r2SCAN run on Y₂AuGa₃ (space group P3m1, trigonal) finished: resistivity–mean free path product along the worst axis = 101 ×10⁻¹⁶ Ω m²
r²SCAN+rVV10 run on Cs₃AsCl₆ (space group P2₁/c, monoclinic) finished: chlorine 3p band centre (filled states only, valence band top at zero) = -1.78 eV
r2SCAN run on CrFePd₄ (space group P4/mmm, tetragonal) finished: theoretical band gap E_g = 0.00 eV
r2SCAN run on ScCoIrB₂ (space group I-4m2, tetragonal) finished: Fermi-level density of states g(E_F) in the presence of SOC = 0.39 per eV per atom, cohesive energy with SOC = 6.14 eV/atom
r2SCAN run on Tl2ReF7 (space group C2/c) finished: effective mass of holes at 7° to the c-axis = 13 mₑ, m_h* (7° from a*) = 31 mₑ
r2SCAN run on Ce3Ga (space group Pm-3m) finished: interband imaginary permittivity ε″ at 3 eV = 12, interband imaginary permittivity ε″ at 5 eV = 7.8
r2SCAN run on CaMn₄S₈ (space group R-3m, rhombohedral) finished: DOS at the Fermi level = 0.35 per eV per atom
r2SCAN run on Ni₅Cu₆Zn (space group Cmmm, orthorhombic) finished: width of the hyperbolic region = 0.00 eV, mean imaginary part of the interband dielectric function from 800 to 2500 nm = 48
r2SCAN run on Y₅PtGa₂ (space group I4/mcm, tetragonal) finished: unscreened plasma energy of the conduction electrons = 1.92 eV, lowest bare plasma energy over all polarisations = 1.56 eV, first (lowest) plasmon energy = 13.36 eV, plasmonic quality factor −ε_1/ε_2 at 633 nm = 0.37, α_s (opaque sample) = 44 %, luminous transmittance of a 10 nm thick film = 36 %
r2SCAN run on Y6P5F (space group C2/m) finished: interband imaginary permittivity ε″ at 3 eV = 7.3, interband imaginary permittivity ε″ at 5 eV = 7.6
r2SCAN run on L21 LuAu₂In finished: volume per atom = 20.2 Å^3/atom [experimental value: volume = 19.84 Å³/atom (diffraction)]
r2SCAN run on La₆Pd₂In (space group Immm, orthorhombic) finished: DOS at the Fermi level = 0.85 per eV per atom
r²SCAN+rVV10 run on CdCl2-type CdBr₂ (space group R-3m, rhombohedral) finished: theoretical minimum direct energy gap = 3.58 eV [experimental value: optical gap = 4.96 eV (lowest exciton absorption band)]
r2SCAN run on Y₄MgIn₃ (space group I4/mmm, tetragonal) finished: theoretical band gap E_g = 0.00 eV
r2SCAN run on CuInO₂ (space group I-42d, tetragonal) finished: nearest-neighbour Cu–O distance = 2.08 Å, nearest-neighbour In–O distance = 2.08 Å
r2SCAN run on Ca₂Rh₃PdGe₄ (space group P-4m2, tetragonal) finished: volume per atom = 18.0 Å^3/atom